DFT results

r2SCAN+D3 run on orthorhombic barium diiodide [Pnma] finished: volume = 42.1 Å³ per atom; vs measured: volume 42.18 Å³/atom (diffraction)
r2SCAN0 run on Y5Sn3 [P6_3/mcm] finished: volume = 28.5 Å³ per atom; vs measured: volume 28.03 Å³/atom (diffraction)
GGA-PBEsol run on Cu2MnIn [Fm-3m] finished: volume = 14.1 Å³ per atom; vs measured: volume 14.80 Å³/atom (diffraction)
PBE+D3 run on hcp elemental magnesium [P6_3/mmc] finished: volume = 21.7 Å³ per atom; vs measured: volume 23.24 Å³/atom (diffraction)
HSEsol run on tetragonal potassium azide finished: volume = 16.1 Å³ per atom; vs measured: volume 16.62 Å³/atom (diffraction)
SCAN run on zinc-blende gallium(III) antimonide [F-43m] finished: volume = 28.6 Å³ per atom
MS2 run on LiSn2As2 [R-3m] finished: volume = 23.4 Å³ per atom
r²SCAN run on tetragonal gamma-lithium aluminium oxide finished: volume = 10.4 Å³ per atom; vs measured: volume 10.43 Å³/atom (345 K, diffraction)
BEEF-vdW run on EuZn2P2 [P-3m1] finished: volume = 20.4 Å³ per atom
r2SCAN+rVV10 run on Co2FeSi [Fm-3m] finished: volume = 10.9 Å³ per atom
BEEF-vdW run on orthorhombic lanthanum indium oxide finished: volume = 14.6 Å³ per atom; vs measured: volume 13.97 Å³/atom (295 K, diffraction)
vdW-DF-cx run on stannite CZGeSe [I-42m] finished: volume = 21.7 Å³ per atom; vs measured: volume 21.73 Å³/atom (diffraction)
HSE run on EuCdGeSe4 [Ama2] finished: volume = 28.1 Å³ per atom
MACE-MPA-0 (a learned potential that was trained on PBE), at its own relaxed structure and not DFT's run on tolbachite (copper dichloride) finished: volume = 28.0 Å³ per atom; vs measured: volume 21.92 Å³/atom (diffraction)
BLYP run on chromium aluminium carbide MAX phase [P6_3/mmc] finished: volume = 11.6 Å³ per atom
rev-vdW-DF2 run on fluorite-type strontium dichloride [Fm-3m] finished: volume = 28.1 Å³ per atom; vs measured: volume 28.30 Å³/atom (diffraction)
r2SCAN+rVV10 run on trirutile zinc antimonate finished: volume = 11.2 Å³ per atom; vs measured: volume 11.19 Å³/atom (diffraction)
HSEsol run on rock-salt burnt lime [Fm-3m] finished: volume = 13.4 Å³ per atom; vs measured: volume 13.94 Å³/atom (298 K, diffraction)
rVV10 run on monoclinic germanium monophosphide finished: volume = 22.1 Å³ per atom; vs measured: volume 20.75 Å³/atom (90 K, diffraction)
GGA-PBEsol run on cubic BaZrO3 [Pm-3m] finished: volume = 14.6 Å³ per atom; vs measured: volume 14.73 Å³/atom (diffraction)
MS2 run on Heusler Pd2ZrAl finished: volume = 16.4 Å³ per atom
BEEF-vdW run on rutile titanium(IV) oxide finished: volume = 10.7 Å³ per atom; vs measured: volume 10.41 Å³/atom (diffraction)
rev-vdW-DF2 run on SrAuSi3 [I4mm] finished: volume = 19.5 Å³ per atom
MS2 run on A15 Ti3Au finished: volume = 16.3 Å³ per atom; vs measured: volume 16.54 Å³/atom (diffraction)